| formula | symmetry | theory | volume [Å³/atom] | experiment |
|---|---|---|---|---|
| monoclinic Na2PrSmSe4 | P2/m, #10 | r2SCAN+rVV10 | 27 | - |
| MnAuZn3 | Cmcm | DFT-r2SCAN | 15 | - |
| monoclinic Ta3VRu | C2/m, #12 | DFT-r2SCAN | 16 | - |
| orthorhombic ZnMnO3 | Pnma, #62 | r2SCAN+U | 11 | - |
| Mg6Pt5 | Cmmm | DFT-r2SCAN | 17 | - |
| monoclinic Ba5SrAu4 | C2/m, #12 | DFT-r2SCAN | 43 | - |
| Ca3P14 | P21/c | DFT-r2SCAN | 23 | - |
| trigonal NaMgRhF6 | P-31c, #163 | DFT-r2SCAN | 13 | - |
| hexagonal Sc3Ru3AsP2 | P-62m, #189 | DFT-r2SCAN | 15 | - |
| tetragonal Sr2ZnBi5 | I4mm, #107 | r2SCAN+rVV10 | 31 | - |
| monoclinic Sr3V5S11 | C2/c, #15 | DFT-r2SCAN | 20 | - |
| tetragonal BaMg2ZnGe | I4mm, #107 | DFT-r2SCAN | 25 | - |
| hexagonal scandium monoselenide (ScSe) | P-6m2, #187 | DFT-r2SCAN | 21 | ScSe (Fm-3m): volume 20.09 Å³/atom (diffraction) |
| NaCr5S8 | Cm | DFT-r2SCAN | 18 | - |
| MgAg5Zn | P4/mmm | DFT-r2SCAN | 18 | - |
| V2RuC | R-3m | DFT-r2SCAN | 11 | - |
| tetragonal Hf2MoRu | P4/mmm, #123 | DFT-r2SCAN | 17 | - |
| tetragonal Cu2ZnGaTe4 | I-42m, #121 | r2SCAN+rVV10 | 27 | - |
| GdCuTeS | P21/c | DFT-r2SCAN | 22 | - |
| monoclinic Ti2Ni9Ir | C2/m, #12 | DFT-r2SCAN | 11 | - |
| tetragonal Mg2FeIr5Si2 | P4/mbm, #127 | DFT-r2SCAN | 15 | - |
| monoclinic BaMnFeF7 | Cc, #9 | r2SCAN+U | 13 | BaMnFeF7 (P21/c): volume 13.75 Å³/atom (diffraction) |
| triclinic C17H12FN3OS2 | P-1, #2 | r2SCAN+rVV10 | 10 | - |
| NiAu5 | Cmmm | DFT-r2SCAN | 16 | - |
| orthorhombic LiNiAsO4 | Imma, #74 | r2SCAN+U | 10 | - |
| rhombohedral MgTi4S8 | R-3m, #166 | DFT-r2SCAN | 19 | - |
| hexagonal Zr6RhP2 | P-62m, #189 | DFT-r2SCAN | 19 | - |
| BaSiTeO6 | P312 | DFT-r2SCAN | 14 | - |
| monoclinic RbMnICl6 | Cm, #8 | r2SCAN+U+rVV10 | 29 | - |
| orthorhombic MgPd14As | Amm2, #38 | DFT-r2SCAN | 15 | - |
| Rb3Co2F9 | C2 | r2SCAN+U | 16 | - |
| MnAu2Zn5 | I4/mmm | DFT-r2SCAN | 15 | - |